DFT results

Within HSE, VPt4Si5 (P3m1) (+1.6% biaxial strain in the (0001) plane) is found to have a volume of 16.3 Å³/atom.

Within GGA-PBEsol, RbMg2Zn2Bi3 (R-3m) is found to have a volume of 30.5 Å³/atom.

TiNbCo2Si4 (P-4m2) was studied in r²SCAN, where its volume equals 12.9 Å³/atom.

Within rSCAN, rutile-type palladium difluoride (started as rutile) is found to have a volume of 13.4 Å³/atom. Experiment gives it a volume of 13.64 Å³/atom (diffraction).

Sc3Ru2Ga (P4/mmm) was studied in r²SCAN, where its volume equals 17.1 Å³/atom.

Ag6AsPS6 (R3) was studied in PBEsol+D3(BJ) (remark: doubtful: it relaxed to a cell whose proportions differ from the given one's by over 8%), where its volume equals 18.2 Å³/atom.

Pb3GeO5 (P-43m) was studied in HSE, where its volume equals 17.1 Å³/atom. Experiment gives Pb3GeO5 (P21) a volume of 16.69 Å³/atom (diffraction).

Within MACE-MPA-0 (machine-learned potential), ZrB2C (R-3m) is found to have a volume of 10.2 Å³/atom.

Hf5Zr3Pt2Cu2 (Cm) was studied in PET-MAD-S 1.6 (machine-learned potential), where its volume equals 19.2 Å³/atom.

Within r²SCAN, Ni3Pb (Pm-3m) is found to have a volume of 13.4 Å³/atom.

C8H18N2O4 (C2/m) (at 4.5 GPa) was studied in HSE06+D3(BJ), where its volume equals 6.8 Å³/atom. In the lab, C8H18N2O4 (C2/m) at ambient pressure shows a volume of 8.38 Å³/atom (298 K, diffraction).

CuAl8 (I4/mmm) was studied in LDA+SOC, where its volume equals 15.1 Å³/atom.

Within CHGNet 0.3.0 (machine-learned potential), TiMn4Al (F-43m) is found to have a volume of 12.4 Å³/atom.

Within MACE-MPA-0 (machine-learned potential), Pd6Cd (R-3) is found to have a volume of 16.2 Å³/atom.

CaH2 (Fm-3m) was studied in r2SCAN+D3(BJ), where its volume equals 13.1 Å³/atom. In experiments on CaH2 (Pnma), the volume is 12.25 Å³/atom (150 K, diffraction).

Within GGA-PBEsol, Au8AgSn2 (C2/m) is found to have a volume of 18.3 Å³/atom.